Within PET-MAD-S 1.6 (machine-learned potential), intermetallic Ru₂Rh₄In₅Ga (I4mm) (+2% uniaxial strain along [110]) is found to have a strain energy per atom of 2.653 meV/atom and a uniaxial stress (tension positive) of 2.586 GPa.
cesium cyanide (Pmmn) was studied in DFT (PBEsol) (remark: without LO-TO splitting), where its highest Γ-point phonon frequency equals 2107 cm⁻¹.
intermetallic SrZnInGa₂ (C2) was studied in r2SCAN meta-GGA, where its lattice parameter a equals 6.283 Å, its lattice constant b equals 11.28 Å, its c equals 4.435 Å, its theoretical density equals 6.073 g/cm³, its average nearest-neighbor distance ⟨dNN⟩ equals 2.749 Å and its mean Ga–neighbor distance (4 nearest neighbors) equals 2.704 Å.
Within r2SCAN meta-GGA, Na2RaSnSe4 (I-42m) is found to have an orientationally averaged electronic relative permittivity εr,∞ of 4.726, a static refractive index n(0) averaged over directions of 2.174 and a birefringence (ne − no) of 0.021.
Experimentally, unstrained PtS (P42/mmc) has a volume of 18.36 Å³/atom (diffraction). cooperite (platinum monosulfide) (-3% biaxial strain in the (100) plane) was studied in DFT (PBEsol), where its average volume per atom equals 17.7 Å³ per atom.
Within HSE06 hybrid DFT, CsKLi₄AsP (Pmm2) (on the lattice of CsRbLi4AsP) (remark: without LO-TO splitting) is found to have a highest Γ-point phonon frequency of 455 cm⁻¹.
Within r2SCAN meta-GGA, intermetallic TaW₃Mo₄ (Pmmm) is found to have an average volume per atom of 16.0 Å³ per atom.
Within HSE12s, intermetallic LaCo₂Al (R3̄m) (on the lattice of LaPd2Al) is found to have a calculated band gap Eg of 0.00 eV.